First-principles data

r2SCAN predicts that ScTaO4 in C2/m has a density of 5.87 g/cm³, an energy above competing phases of 29 meV/atom and a cohesive energy of 7.34 eV/atom.

r²SCAN+D4 predicts that BiSBr in P3m1 has a formation energy of -0.6 eV per atom. In experiments on BiSBr (Pnma), the formation enthalpy is -168 kJ/mol (give or take 0.02, at 298 K, from decomposition pressures).

r2SCAN gives LiBeGe in F-43m a magnetic moment of 0.0 μB per atom.

r2SCAN gives Ir3Li in Imm2, orthorhombic a formation energy of -0.2 eV per atom.

PBEsol predicts that AgCuPt2 in R-3m, rhombohedral has a magnetic moment of 0.0 μB per atom.

r2SCAN predicts that GaBaH5 in P2_1, monoclinic has a magnetic moment of 0.0 μB per atom.

r²SCAN+rVV10 gives half-Heusler MgNiBi in F-43m a width of the hyperbolic range of photon energy of 0.00 eV, a chroma C* of 30, a lightness L* of 59, a redness a* of 7, a yellowness b* of -29 and a least plasma energy over polarisations of 5.74 eV.

HSE06 gives cubic SrZrO3 in Pm-3m a theoretical band gap of 4.9 eV.

r2SCAN predicts that La2AgSBr5 in Pm has a volume of 30 Å³ per atom.

r2SCAN predicts that Pd3GaAl5 in P3m1 has a share of sunlight that a flat surface absorbs of 18 %, a plasmonic quality −ε1/ε2 at 633 nm of 4.92, a reflectance at 633 nm of 91 %, a transmittance of daylight through a film 10 nm thick of 60 %, a contrast of the reflectance between polarisations at 633 nm of 0 points and a ratio of the second-greatest to the greatest of the three principal plasma energies of 1.

r2SCAN gives RaSiO3 in Cmc2_1, orthorhombic a formation energy of -3.2 eV per atom.

r2SCAN gives GeSi2O6 in C2, monoclinic a density of 3.19 g/cm³, an energy above competing phases of 32 meV/atom and a cohesive energy of 5.95 eV/atom.

r2SCAN gives ZrF3 in P4/n (remark: without LO-TO splitting) a highest zone-center phonon of 594 cm⁻¹.

BSE on r²SCAN gives Li(NH3)I in Cmc21 a linear dichroism of the Li K edge of 6.74 Mb and a depth of the Li K edge's first peak under the conduction band by the Bethe-Salpeter equation of 1.0 eV.

r²SCAN+rVV10 predicts that PdRb3C2F in Amm2, orthorhombic has a density of 3.72 g/cm³ and a cohesive energy of 4.11 eV/atom.

DD-r²SCANH gives Li2Al2SiS6 in Fdd2 a theoretical band gap of 5.5 eV.

r2SCAN gives BSb in F-43m a theoretical band gap of 0.9 eV.

PBEsol gives ScBC in P-6m2, hexagonal (wavelength: 633, thickness: 10) a least plasma energy over polarisations of 4.11 eV, a reflectance at 633 nm of 55 %, a plasmonic quality −ε1/ε2 at 633 nm of 0.04, a lightness L* of 78, a redness a* of 1 and a yellowness b* of 1.

r²SCAN+rVV10 gives Sn4InRa in P6/mmm, hexagonal a volume of 31 Å³ per atom.

HSE06 predicts that SbIO6 in R3, rhombohedral has a theoretical least direct gap of 4.18 eV.

r2SCAN gives CsThAu4 in P6/mmm (wavelength: 633, thickness: 10) a chroma C* of 14, a share of sunlight that a flat surface absorbs of 49 %, a transmittance of daylight through a film 10 nm thick of 55 %, a width of the hyperbolic range of photon energy of 0.39 eV and a contrast of the reflectance between polarisations at 633 nm of 40 points.

r²SCAN+rVV10 predicts that NbSeBr in R3m, rhombohedral has a density of 6.23 g/cm³, an energy above competing phases of 40 meV/atom and a cohesive energy of 4.71 eV/atom.

r2SCAN predicts that Ti2O3S in Cm, monoclinic has a magnetic moment of 0.0 μB per atom.

PBE gives TiW2Al8 in C2/m a volume of 15 Å³ per atom.